DFT results

r2SCAN meta-GGA predicts that tetragonal Ba2RhAuGe (barium rhodium gold germanide) (space group P4/nmm) has a worst-axis resistivity scaling figure of merit ρ_0 × λ of 49.8 ×10⁻¹⁶ Ω m².
r2SCAN meta-GGA gives tetragonal Ca3ScIn4 intermetallic (space group P4/mmm) an interband part of Im ε(ω) at a photon energy of 3 eV of 9.8 and an interband part of Im ε(ω) at a photon energy of 5 eV of 5.3.
r2SCAN meta-GGA gives Fr2PdF4 (space group P4/mmm) an electron effective mass for density of states calculations of 4.8 m₀, an effective DOS N_c (T = 300 K) of 2.6e+20 cm⁻³, an energy separation between the two lowest conduction bands of 2.96 eV, an effective mass of a hole (m*_h) of 3.1 m₀, a hole DOS effective mass of 10 m₀ and an effective density of states at the valence band edge at 300 K of 8.4e+20 cm⁻³.
r2SCAN + SOC predicts that trigonal Ge1 Lu1 Te3 (space group P-31m) has a spin-orbit-induced spin splitting in the valence band of 0.00 meV, a valence-band spin-splitting strength α_v of 0.00 eV Å, a SOC-induced conduction-band spin splitting of 0.00 meV and a spin-splitting parameter α of the conduction band of 0.00 eV Å.
r2SCAN meta-GGA predicts that rhombohedral AgMg2NpO6 (silver magnesium neptunium oxide) (space group R3) has a silver electric field gradient (V_zz) of 3.64 ×10²¹ V/m² and a η_Q(Ag) of 0.00.
r2SCAN + SOC predicts that rhombohedral Bi1 O8 S2 Tl1 (space group R-3) has a spin-orbit-induced spin splitting in the valence band of 0.00 meV, a valence-band spin-splitting strength α_v of 0.00 eV Å, a SOC-induced conduction-band spin splitting of 0.00 meV and a spin-splitting parameter α of the conduction band of 0.00 eV Å.
HSE06 hybrid DFT gives chalcopyrite TlCuS2 a theoretical electronic band gap of 0.00 eV.
r2SCAN+rVV10 gives monoclinic Br1 F2 K1 Tl2 (space group P21/m) a number of electrons in occupied 4p states per Br atom of 5.5, an occupied Br 4p band center relative to the valence band maximum of -1.37 eV, a number of electrons in occupied 2p states per F atom of 5.7 and an occupied F 2p band center relative to the valence band maximum of -3.09 eV.
r2SCAN meta-GGA gives monoclinic Ag1 F4 Na1 O4 V2 (space group P2/c) a volume of 12.3 Å³/atom. Measurements on Ag1 F4 Na1 O4 V2 (P2/c) find a volume of 12.42 Å³/atom (100 K, diffraction).
r2SCAN meta-GGA gives TiVMoAl (space group F-43m) a total magnetic moment per atom of 0.04 μB per atom.
r2SCAN+U predicts that Ba2ScPuO6 (space group Fm-3m) has a volume of 15.2 Å³/atom.
r2SCAN shifted to the HSE06 gap gives rhombohedral CuScO2 an index of refraction at 589 nm for light polarized perpendicular to the c-axis of 2.36 and a refractive index along the c axis at 589 nm of 2.16.
r2SCAN meta-GGA gives tetragonal ZrTaMn2 intermetallic (space group P4/mmm) a Zr spin moment magnitude (with SOC) of 0.16 μ_B, a Ta spin moment magnitude (with SOC) of 0.20 μ_B, a Mn spin moment magnitude (with SOC) of 0.57 μ_B and a net spin moment μ_S from a spin-orbit calculation of 0.56 μB per formula unit.
r2SCAN meta-GGA gives tetragonal SrAg2GaS4 (strontium silver gallium sulfide) (space group I-42m) an unscreened plasma frequency of 2.16 eV, an rms band velocity at the Fermi level of 2.92 ×10⁵ m/s, a ρλ of 35.8 ×10⁻¹⁶ Ω m², a minimum plasma frequency of 1.55 eV, a max. plasma freq. of 2.41 eV and a ρ_0λ along the best axis of 30.9 ×10⁻¹⁶ Ω m².
r2SCAN+rVV10 gives triclinic C2H9N4NaO3S (space group P-1) a m_e* of 10.00 m₀.
r2SCAN meta-GGA gives tetragonal HfZr2NbO (hafnium zirconium niobium oxide) (space group P4/mmm) a volume-normalized absorption cross section of a small nanosphere in water (400–700 nm) of 15 μm²/μm³ and a volume-normalized absorption cross section of a small nanosphere in water (700–1350 nm) of 4.2 μm²/μm³.
r2SCAN meta-GGA gives monoclinic Mg8Pd2Ag intermetallic (space group C2/m) a G of 24.9 GPa, an E of 65.5 GPa, a transverse contraction ratio of 0.31, a theoretical density of 4.13 g cm⁻³, a K of 57.8 GPa and a universal anisotropic index of 3.7.
r2SCAN meta-GGA predicts that tetragonal V2CrFe intermetallic (space group P4/mmm) has a closest V–Cr contact distance of 2.54 Å and a closest V–Fe contact distance of 2.54 Å.
r2SCAN meta-GGA predicts that trigonal TlAgBaF6 (thallium silver barium fluoride) (space group P312) has an unsigned quadrupole coupling constant (QCC) of Ba of 7.11 MHz, a position of the highest-frequency peak in the barium NQR spectrum of 3.56 MHz, a fluorine electric field gradient (V_zz) of 8.38 ×10²¹ V/m² and a η_Q(F) of 0.52.
HSE06 hybrid DFT gives monoclinic Na5Zr2F13 (sodium zirconium fluoride) (space group C2/m) a theoretical electronic band gap of 8.59 eV.
r2SCAN meta-GGA predicts that hexagonal La3Pd2CuIn3 intermetallic (space group P-62m) has an enthalpy of formation of -0.77 eV per atom.
HSE06 hybrid DFT gives monoclinic Cu2 Se2 Te1 Zr1 (space group C2/m) a theoretical minimum direct band gap of 0.84 eV, a theoretical band gap including spin-orbit coupling of 0.46 eV and a theoretical min. direct gap (incl. SOC) of 0.77 eV.
r2SCAN meta-GGA gives tetragonal CsNaPdH2 (cesium sodium palladium hydride) (space group I4mm) an effective mass of electrons in the (001) plane of 0.27 m₀ and an electron effective mass along c of 7.0 m₀.
r2SCAN meta-GGA gives Sr2InRhO5 (space group Cmc21) an indium electric field gradient (V_zz) of -11.0 ×10²¹ V/m², a η_Q(In) of 0.45, an unsigned quadrupole coupling constant (QCC) of In of 206 MHz, a position of the highest-frequency peak in the indium NQR spectrum of 33.8 MHz, a rhodium electric field gradient (V_zz) of -5.00 ×10²¹ V/m² and a η_Q(Rh) of 0.58.